19H-SiC; PET-OMat-S+D3(BJ) (machine-learned potential); volume per atom 10.3 Å³/atom; vs experimental value: volume = 10.34 Å³/atom (diffraction)
monoclinic Ga₃LuO₆ (space group Cm, No. 8); MACE-MPA-0 (machine-learned potential); lowest zone-center optical phonon frequency (negative if imaginary) 60.47 cm⁻¹
PbSnSTe (space group P21/m); MACE-MPA-0 (machine-learned potential); volume per atom 30.1 Å³/atom
orthorhombic Pd₃Pt₃Si₂ (space group Pmmm, No. 47); PET-OMat-S (machine-learned potential); lowest zone-center optical phonon frequency (negative if imaginary) -98.29 cm⁻¹